Simulation summary

Within MS1, cesium technetium fluoride (CsTcF₆) in No. 225 is found to have a formation energy of -2.23 eV/atom.

Within r2SCAN meta-GGA, lutetium nickel fluoride (LuNiF₆) in No. 148 (using the LuRhF₆ cell parameters) (remark: doubtful) is found to have a lowest optical phonon at the zone centre (negative if imaginary) of 108.2 cm⁻¹.

nickel disilicide in No. 123 was studied in HSE06 hybrid DFT (remark: without LO-TO splitting), where its highest zone-center phonon frequency equals 494 cm-1.

Within PET-OMat-S+D3(BJ) (machine-learned potential), Cd6Be2Se5Te3 in P3m1 (remark: without LO-TO splitting) is found to have a highest zone-center phonon frequency of 524 cm-1.

MgGa₂SiN₄ in No. 121 was studied in vdW-DF-cx (remark: doubtful: it includes the strain energy of another functional's geometry), where its formation energy equals -1.06 eV/atom.

Within DFT-LDA, the Be-Ir-Tl compound Be₄IrTl in No. 216 is found to have a density of states within about 0.2 eV of the Fermi level of 0.178 states/eV per atom.

Within optB86b-vdW, scandium bismuth selenide (Sc₃Bi₂Se) in No. 71 is found to have a density of states within about 0.2 eV of the Fermi level of 0.441 states/eV per atom.

NaO₂Cl in No. 15 was studied in DFT (PBEsol), where its lowest optical phonon at the zone centre (negative if imaginary) equals 66.36 cm⁻¹, its mean electronic relative permittivity equals 2.682 and its long-wavelength refractive index (mean over directions) equals 1.638.

Mg₂Zn₃STe₄ in No. 160 (biaxial ε∥ = +1.5%, (112̄0) plane) was studied in DFT (PBEsol) (remark: doubtful), where its mean electronic relative permittivity equals 7.350 and its long-wavelength refractive index (mean over directions) equals 2.711.

Within vdW-DF-cx, SiGeC3 in Cm (remark: doubtful: it includes the strain energy of another functional's geometry) is found to have an energy of mixing from Si2C3 and Ge2C3 in the C2/m structure of 4.663 meV/atom.

Al₄N₃P in No. 156 was studied in DFT (PBEsol), where its volume equals 12.5 Å³/atom.

titanium vanadium tantalum sulfide (TiVTaS₆) in No. 156 (using the TiSnTaS₆ cell parameters) was studied in DFT (PBEsol), where its calculated band gap equals 0.00 eV.

Within AFQMC, zincblende SiGe is found to have a cohesive energy of 4.369 eV/atom.

Within HSE06 hybrid DFT, defect chalcopyrite cadmium aluminum selenide in No. 82 (using the MgAl₂Se₄ cell parameters) is found to have a calculated smallest direct gap of 3.139 eV. Experiment gives unstrained CdAl2Se4 (I-4) a band gap of 3.08 eV (13 K, optical energy gap).

Within r2SCAN+D3(BJ), SiTeI in C2/m is found to have a lattice constant a of 15.09 Å, a lattice constant b of 3.909 Å, a lattice constant c of 8.014 Å, a density of 4.397 g/cm³, a mean distance to the nearest neighbour of 2.437 Å and a mean distance from Si to its 4 nearest neighbours of 2.461 Å.

Within DFT-LDA, cadmium mercury zinc telluride (Cd₂HgZnTe₄) in No. 25 is found to have a volume of 32.0 Å³/atom.

Within HSE03, indium gold arsenide (InAuAs₂) in No. 10 is found to have a density of states within about 0.2 eV of the Fermi level of 0.321 states/eV per atom.

Heusler NbRu₂Al was studied in AM05, where its volume equals 14.4 Å³/atom. Experiment gives it a volume of 14.43 Å³/atom (diffraction).

Within PET-OMat-S (machine-learned potential), NaLiAg₂HfS₄ in No. 111 (biaxial ε∥ = +1%, (001) plane) is found to have a volume of 25.6 Å³/atom.

Si2N2O in Cmc21 (+2.25% shear strain between [001] and [100]) was studied in r2SCAN meta-GGA, where its lowest optical phonon at the zone centre (negative if imaginary) equals 184.8 cm⁻¹, its mean electronic relative permittivity equals 3.195 and its long-wavelength refractive index (mean over directions) equals 1.787. Measurements on unstrained Si2N2O (Cmc21) find a refractive index of 1.74 (at 589 nm, least principal value).

Ag2ZnSnS4 in I-42m was studied in PET-OMAD-S (machine-learned potential) (remark: without LO-TO splitting), where its highest zone-center phonon frequency equals 329 cm-1.

Within r2SCAN meta-GGA, magnesium mercury telluride (Mg₃HgTe₄) in No. 215 (+3% uniaxial strain parallel to [001]) is found to have a volume of 34.4 Å³/atom.

Within DFT (PBEsol), Y₂ZnGeO₆ in No. 146 is found to have a bulk modulus of 129 GPa.

silver cadmium gallium selenide (AgCdGaSe₃) in No. 8 was studied in r2SCAN meta-GGA (remark: doubtful: the gap is so narrow that the bands may be inverted), where its mean electron effective mass equals 0.07 m_e.

the Sc-Pt compound ScPt₇ in No. 225 was studied in r2SCAN meta-GGA, where its volume equals 15.5 Å³/atom.

H₄PbNCl₃ in No. 146 (at 8 GPa) was studied in PET-MAD-S 1.6 (machine-learned potential), where its volume equals 16.0 Å³/atom.

Within DFT (PBEsol), the Cu-Rh-Zn compound CuRh₂Zn in No. 119 is found to have a formation energy of -0.08 eV/atom.

Within OFR2, hexagonal zirconium monoxide is found to have a volume of 12.7 Å³/atom. Experiment gives ZrO (Fm-3m) a volume of 12.33 Å³/atom (diffraction).

Within DFT (PBEsol), C₄VMo₇ in No. 156 is found to have a density of states within about 0.4 eV of the Fermi level of 0.476 states/eV per atom, a shear modulus (Hill average) of 153.3 GPa, a Young's modulus (Hill average) of 389.7 GPa, a highest zone-centre vibration of the computed cell of 697.5 cm⁻¹, an energy of mixing from CV2 and CMo2 in the P-3m1 structure of -15.57 meV/atom and a Poisson's ratio (Hill average) of 0.271.

Within PET-MAD-S 1.6 (machine-learned potential), zirconium titanium silicide (ZrTi₂Si₆) in No. 21 is found to have a lowest optical phonon at the zone centre (negative if imaginary) of 141.1 cm⁻¹.

Within rSCAN, lutetium scandium telluride (LuScTe) in No. 129 (remark: doubtful: it includes the strain energy of another functional's geometry) is found to have a formation energy of -0.87 eV/atom.

Ge₄SeS₃ in No. 6 was studied in r2SCAN-L (remark: doubtful: it includes the strain energy of another functional's geometry), where its formation energy equals -0.28 eV/atom.